DFT results

Sc3In2AlN6 (P3m1) | hybrid DFT (HSE06) | computed largest E_g near the Fermi energy 2.576 eV | computed HOMO-LUMO gap 2.576 eV
orthorhombic Sc2YN3 (Cmcm) | PBE0 | computed largest E_g near the Fermi energy 1.702 eV | computed HOMO-LUMO gap 1.702 eV
trigonal SiC (P3m1), N_C defect (site 3 of 5), substituted fraction x = 1/20 | HSEsol | computed largest E_g near the Fermi energy 1.929 eV | computed HOMO-LUMO gap 0.000 eV; vs experimental value: undoped SiC (4H, P63mc): band gap 3.26 eV (indirect)
hexagonal Pd3Mg2O8 (P6_3mc), v_O[0] defect (next to 3 Pd), periodic cell with 26 atoms | B3LYP | computed largest E_g near the Fermi energy 1.594 eV | computed HOMO-LUMO gap 1.594 eV
monoclinic Al2GaInSe6 (Cm), Ge_Al defect (4-fold site), doped with 16.7% germanium | mBJ | computed largest E_g near the Fermi energy 1.200 eV | computed HOMO-LUMO gap 0.000 eV
monoclinic Nb2CO2Se (P2_1), v_Nb[0] defect (next to 1 C and 3 O), periodic cell with 24 atoms | DFT-PBEsol | computed largest E_g near the Fermi energy 0.310 eV | computed HOMO-LUMO gap 0.000 eV
Tl3AsO4 (P63), Si substituting for As, 1 in 4 | hybrid DFT (HSE06) | computed largest E_g near the Fermi energy 3.063 eV | computed HOMO-LUMO gap 0.127 eV | net spin magnetic moment per cell 0.995 μ_B | highest spin magnetic moment among all atomic sites 0.130 μ_B
PbSnSTe (R3m), neutral Te vacancy, 28-atom cell | r2SCAN+rVV10 | computed largest E_g near the Fermi energy 0.508 eV | computed HOMO-LUMO gap 0.000 eV
β-PbO (Pbcm) | HSE06@PBE | computed largest E_g near the Fermi energy 2.901 eV | computed HOMO-LUMO gap 2.901 eV; vs experimental value: band gap 2.8 eV (massicot)
rhombohedral NbTaLi2O6 (R3), v_O[0] defect (site 2 of 2), periodic cell with 40 atoms | HSE06@PBE | computed largest E_g near the Fermi energy 4.076 eV | computed HOMO-LUMO gap 1.102 eV
orthorhombic Zn2MgO3 (Pmm2), Ag_Zn defect (site 3 of 3), doped with 12.5% silver | r2SCAN+D3(BJ)-ATM | computed largest E_g near the Fermi energy 1.323 eV | computed HOMO-LUMO gap 0.000 eV; vs experimental value: Zn2MgO3 (alloy, P63mc): band gap 3.99 eV (film, optical transmission)
monoclinic Ga3AsP2 (P2_1), Sn_Ga defect (site 2 of 3), substituted fraction x = 1/12 | DFT-PBE | computed largest E_g near the Fermi energy 0.735 eV | computed HOMO-LUMO gap 0.000 eV
rhombohedral Al2O3 (R3m) | DFT (r2SCAN) | computed largest E_g near the Fermi energy 5.072 eV | computed HOMO-LUMO gap 5.072 eV; vs experimental value: Al2O3 (α, R-3c): band gap 8.7 eV (single crystal)
monoclinic ZrHfO4 (Pc) | hybrid DFT (HSE06) | computed largest E_g near the Fermi energy 5.574 eV | computed HOMO-LUMO gap 5.574 eV
orthorhombic GaAlInN3 (Pmm2), v_Ga[0] defect, periodic cell with 24 atoms | DFT-PBE | computed largest E_g near the Fermi energy 0.270 eV | computed HOMO-LUMO gap 0.195 eV
trigonal ScGe2SbTe5 (P3m1), Ge_Te[0] defect (next to 6 Ge), periodic cell with 36 atoms | DFT (r2SCAN) | computed largest E_g near the Fermi energy 0.268 eV | computed HOMO-LUMO gap 0.000 eV